First-principles data

1. α-MgCl2 in R-3m, sheet, 4 layers: HLE16 calculated lowest direct bandgap 7.442 eV; vs measured: bulk MgCl2 (R-3m): band gap 9.2 eV
2. AsCuGa2Te2, (100)-cut slab, about 10 Å thick (on the ordered crystal's own axes), with P for the outermost As: hybrid DFT (HSE06) calculated lowest direct bandgap 0.421 eV
3. Cd2HgTe3 in Pmn2_1, #31: hybrid DFT (HSE06) calculated lowest direct bandgap 0.852 eV
4. LuO3Y in R-3, #148, (10-11) surface, 9.3 Å film: DFT (r2SCAN) calculated lowest direct bandgap 3.465 eV
5. O8Pb2TeU in P2_1/c, #14, (001) surface, 4.0 Å film: hybrid DFT (HSE06) calculated lowest direct bandgap 3.784 eV
6. Au2K2Te4Th in C2/m, #12: hybrid DFT (HSE06) calculated lowest direct bandgap 1.410 eV
7. N6ScY5 in C2/m, #12, (010) surface, 15.3 Å film: HISS calculated lowest direct bandgap 1.523 eV
8. InSe2 in C2/m, sheet, 3 layers: HSE06+D3 calculated lowest direct bandgap 1.471 eV
9. AsNSr2Zn in P2_1/m, #11, (010) surface, 8.0 Å film: DFT (r2SCAN) calculated lowest direct bandgap 1.157 eV
10. Al4As4GaP in Imm2, #44, (010) surface, 10.0 Å film: DFT (LDA) calculated lowest direct bandgap 1.397 eV
11. Ge3Sn in C2, #5, (100) surface, 10.4 Å film, hydrogen-capped: hybrid DFT (HSE06) calculated lowest direct bandgap 1.420 eV
12. Ga2SSeTe in Cm, #8, (010) surface, 5.8 Å film: GW (G₀W₀@r²SCAN) calculated lowest direct bandgap 3.820 eV
13. Cu2GeSnY2 in P3m1, #156, (11-20) surface, 4.4 Å film: BEEF-vdW (remark: doubtful: the gap is so narrow that the bands may be crossed or inverted) calculated lowest direct bandgap 0.115 eV
14. ScBi3O6 in P21/c, (010) surface, 6.2 Å film: DFT (PBEsol) calculated lowest direct bandgap 2.306 eV
15. BiCaClO2 in P2_1/m, #11, (010) surface, 8.2 Å film: DFT (r2SCAN) calculated lowest direct bandgap 3.683 eV
16. strontium titanate (SrTiO3) in R-3, #148: HISS calculated lowest direct bandgap 6.243 eV; vs measured: SrTiO3 (Pm-3m): smallest direct gap 3.85 eV (spectroscopic ellipsometry at room temperature)
17. AsGaIn2P2 in I-4m2, #119, (100) surface, 8.2 Å film: HSEsol calculated lowest direct bandgap 1.677 eV
18. AlInPSb in Cc, #9, (010) surface, 17.0 Å film: TASK calculated lowest direct bandgap 1.954 eV
19. TiSn3S2Se6 in Cm, sheet, 2 layers: r²SCAN+D3(BJ) calculated lowest direct bandgap 0.900 eV
20. K2CuIrH6 in P-3m1, (11-20) surface, 5.6 Å film: vdW-DF3-opt1 calculated lowest direct bandgap 1.946 eV
21. Bi2S3Sb4Te6 in Cm, #8, two-dimensional (2D) nanosheet, 2 layers: HSE06+D3 calculated lowest direct bandgap 0.861 eV
22. Bi6Ca8Sr in R-3, #148, (10-11) surface, 14.8 Å film: DFT (r2SCAN) calculated lowest direct bandgap 0.831 eV
23. Na2PtS2 in Cmc2_1, #36: hybrid DFT (HSE06) calculated lowest direct bandgap 2.805 eV
24. yttrium orthoaluminate (YAlO3) in Pmc2_1, #26, (010) surface, 11.3 Å film: DFT (PBEsol) calculated lowest direct bandgap 3.730 eV